DFT results

CdInSbTe (R3m) by DFT-LDA → elastic constant C44 16.58 GPa, Poisson's ratio (Hill average) 0.331, longitudinal speed of sound in a polycrystal 3.535 km/s, transverse speed of sound in a polycrystal 1.778 km/s, elastic Debye temperature 184.6 K
AgNiIn2 (P3m1), at 4 GPa by r2SCAN meta-GGA → lattice constant a 3.125 Å, lattice constant c 8.632 Å, density 9.013 g/cm³, mean distance to the nearest neighbour 2.664 Å, shortest distance from Ni to its first shell of neighbours 2.560 Å, longest distance from Ni to its first shell of neighbours 2.618 Å
Ga2TeSe (P3m1) by DFT-LDA → computed band gap 0.2 eV [observed: GaTe0.5Se0.5 (alloy, monoclinic, C2/m): band gap = 1.8 eV (nanostructure, photoluminescence)]
RbBeSb (P63/mmc) by PBEsol+D3 → elastic Debye temperature 255.0 K
CoCl3 (P-31m) by MS2 (remark: doubtful: it includes the strain energy of another functional's geometry) → energy relative to the C2/m structure 1.76 meV/atom
MgLi2TiS4 (I-42m) by DFT (PBEsol) → static dielectric constant 8
Ca2LaNbO6 (C2/m) by SevenNet-0 (machine-learned potential) → lowest optical phonon at the zone centre (negative if imaginary) 38.87 cm⁻¹
LiNdSe2 (R-3m) by r2SCAN meta-GGA → volume 25 Å³/atom
Co2HfSi2 (I4/mmm), +1% uniaxial strain along [110] by HSE06 hybrid DFT → density of states within about 0.2 eV of the Fermi level 0.288 states/eV per atom
SnGeSe2 (Pmn21), -0.5% uniaxial strain along [100] by r²SCAN+rVV10 → volume 25 Å³/atom
YAg2Ga2 (I4/mmm), at 10 GPa by HSE06 hybrid DFT → density of states within about 0.2 eV of the Fermi level 0.371 states/eV per atom
Cu3VSe4 (Pmn21) by DFT (PBEsol) → formation energy -0.3 eV/atom
HfCo2P2 (P-3m1) by r2SCAN meta-GGA → density of states within about 0.2 eV of the Fermi level 0.758 states/eV per atom
Zr4CrS4 (I4/m) by r2SCAN meta-GGA → volume 19 Å³/atom
In2O3 (C2/m), -3% biaxial strain in the (001) plane by GW (G0W0@r²SCAN) → computed band gap 1.9 eV [observed: unstrained In2O3 (bixbyite, Ia-3): band gap = 2.93 eV]
Nb4VB6 (Cmmm) by DFT (PBEsol) → computed band gap 0.0 eV
CdHgSe2 (I-42d) by DFT-LDA → formation energy -0.3 eV/atom
Pb4Sn3S7 (Imm2), -3% uniaxial strain along [100] by HSE12 → computed band gap 0.0 eV
AlCo3 (Pm-3m), spins 120° order by vdW-DF2 → computed band gap 0.0 eV
CrGe2 (P6222) by LAK (remark: doubtful: it includes the strain energy of another functional's geometry) → formation energy 0.4 eV/atom
In3Ga4AlAs8 (Pm), +2% biaxial strain in the (010) plane, other dimensions held by HSE06 hybrid DFT → computed band gap 0.4 eV
NbAgSi2 (P4/nmm) by r2SCAN meta-GGA → bulk modulus 153 GPa
Li2RhGa (F-43m), +1.2% biaxial strain in the (001) plane by DFT-LDA → density of states within about 0.2 eV of the Fermi level 0.335 states/eV per atom, mean Fermi velocity 7.587 10⁵ m/s
NbNi2 (P63/mmc), -2% biaxial strain in the (0001) plane by CHGNet 0.3.0 (machine-learned potential) → volume 13 Å³/atom
CeRuSbO (P4/nmm), on the lattice of CeRuAsO by MS1 → magnetic moment 0.2 μB/atom
In6P3AsSb2 (P3m1) by PET-MAD-S 1.6 (machine-learned potential) → formation energy -0.3 eV/atom
Sn4TeS7 (P3m1), +3% biaxial strain in the (0001) plane, other dimensions held by evGW0@r²SCAN → computed smallest direct gap 1.940 eV
PtPdSi2 (P21/m) by optB88-vdW (remark: without LO-TO splitting) → highest zone-center phonon 379 cm-1
CaCoS2O8 (C2/m), spins parallel by LDA+U → magnetic moment 0.2 μB/atom
Co4PdCu (P-6), -0.8% uniaxial strain along [11-20] by DFT (PBEsol) → magnetic moment 1.2 μB/atom
HZn2PS5 (P-1) by HSE06@PBE → computed band gap 3.3 eV
Ag2Te2S (C2/m), +3% uniaxial strain along [010] by r2SCAN meta-GGA → density of states within about 0.2 eV of the Fermi level 0.450 states/eV per atom, energy relative to the unstrained cell 1.914 meV/atom, uniaxial stress, positive in tension 0.771 GPa